First-principles data

PBE gives rock salt ZrC (Fm-3m, #225) a V/N of 13.1 Å³ per atom. In the lab, it shows a volume of 12.98 Å³/atom (298 K, diffraction).
rVV10 gives BiSbAs2O8 (Pm) a distance from oxygen to the closest atom in its first coordination shell of 1.702 Å and a distance from oxygen to the furthest atom in its first coordination sphere of 1.747 Å.
LAK gives TiSiO4 (P-421m) a formation energy from the elements of -3.04 eV per atom.
PBE+D3(BJ) predicts that InVTe4 (P-6m2) has a formation energy from the elements of -0.08 eV per atom.
PBE predicts that quartz (SiO2) (P3221, #154) has a calculated band gap of 5.74 eV. In experiments on SiO2 (P3221), the band gap is 9.0 eV (quartz, approximate).
SevenNet-l3i5 (machine-learned potential) gives HfZrGe2O8 (Cm, #8) a V/N of 13.1 Å³ per atom.
PET-OMat-S (machine-learned potential) predicts that Ge3Si (P63mc, #186) has a formation energy from the elements of 0.02 eV per atom.
PBE gives Cs4PbSnSe6 (Cm, #8) (+2% biaxial strain in the (001) plane) a distance from cesium to the furthest atom in its first coordination sphere of 4.562 Å and an out-of-plane strain normal to (001) of -1.292 %.
PBE gives Ba2ZrTiO6 (Pmm2, #25) (at 2 GPa) a calculated direct gap Eg,dir of 2.724 eV.
PET-OMat-S (machine-learned potential) predicts that ZrSiN2 (Pmmn, #59) (remark: without LO-TO splitting) has a maximum zone-center phonon frequency (no LO-TO splitting) of 734 cm^-1.
GW (G0W0@PBE) predicts that ScNbO4 (P-4m2, #115) has a calculated band gap of 3.03 eV. Measurements on ScNbO4 (P2/c) find an optical gap of 4.8 eV (from a fit with excitons, not a Tauc plot, at room temperature, by diffuse reflectance, on a powder).
PBE predicts that Na2ReMoO6 (R-3, #148) (+1.2% shear strain between [1-100] and [0001]) has a mean distance to the closest neighbouring atom of 2.081 Å, a distance from rhenium to the closest atom in its first coordination shell of 1.929 Å and a distance from rhenium to the furthest atom in its first coordination sphere of 1.941 Å.
PBE gives Ge6TeS2Se3 (Cm, #8) (remark: doubtful: the gap is so narrow that the bands may be crossed or inverted) a calculated direct gap Eg,dir of 0.504 eV.
PBE predicts that cubic SrTiO3 (Pm-3m) has a formation energy from the elements of -3.14 eV per atom. In experiments on it, the formation enthalpy is -1684 kJ/mol (cubic).
PBE gives Ti9Co2P4 (P4/mbm, #127) a V/N of 14.5 Å³ per atom.
r2SCAN+rVV10 gives PtCrO2 (R-3m, #166) (on the lattice of PtCoO2) a spin polarization near the Fermi level of -10.67 % and a largest atomic spin magnetic moment of 2.808 μ_B.
PW91 predicts that NaBiS2 (P4/mmm, #123) (at 3 GPa) has a V/N of 22.2 Å³ per atom.
PBEsol predicts that TaWMo (Fmm2, #42) (+0.8% biaxial strain in the (001) plane) has an electronic DOS in a window of about ±0.2 eV centered on the Fermi energy of 0.470 states/eV per atom and an average Fermi velocity of 7.772 10⁵ m/s.
PBE predicts that AuZn3 (Pm-3m, #221) (remark: doubtful) has an electronic DOS in a window of about ±0.2 eV centered on the Fermi energy of 0.270 states/eV per atom.
r2SCAN gives GeSi3 (R3m, #160) (+1% biaxial strain in the (0001) plane) an elastic strain energy of 2.796 meV atom⁻¹ and an average in-plane normal stress (+ tensile, − compressive) of 2.126 GPa.
PET-OMat-S (machine-learned potential) gives WTiSi2 (R-3m, #166) a V/N of 16.1 Å³ per atom.
MACE-MPA-0 (machine-learned potential) gives InAl3Sb4 (Pmm2, #25) (-0.75% biaxial strain in the (100) plane) a V/N of 31.0 Å³ per atom.
BLYP predicts that ZrRuC (P-62m) (-2.4% biaxial strain in the (11-20) plane) has a V/N of 13.1 Å³ per atom.
optB88-vdW gives ZnHfO3 (R3c) (+3% shear strain between [11-20] and [0001]) (remark: doubtful) a direction-averaged hole mass mh (harmonic mean) of 2.540 mₑ.